ZrPd2Si2 (space group I4/mmm, #139)
functional: PET-OMAD-S (machine-learned potential)
volume per atom: 15.5 Å^3/atom

rock-salt lead(II) selenide (space group Fm-3m, #225), -1.5% (111) biaxial strain
functional: SCAN
calculated band gap: 0.31 eV
experiment: unstrained PbSe (Fm-3m): band gap 0.28 eV (direct)

half-Heusler YNiSb, at p = 1 GPa
functional: PBEsol
remark: without LO-TO splitting
highest-frequency Γ mode without LO–TO splitting: 206 1/cm

molybdenum phosphide (space group P-6m2, #187), uniaxial strain ∥ [0001]: +1.6%
functional: PW91
volume per atom: 14.8 Å^3/atom
experiment: unstrained MoP (P-6m2): volume 14.35 Å³/atom (diffraction)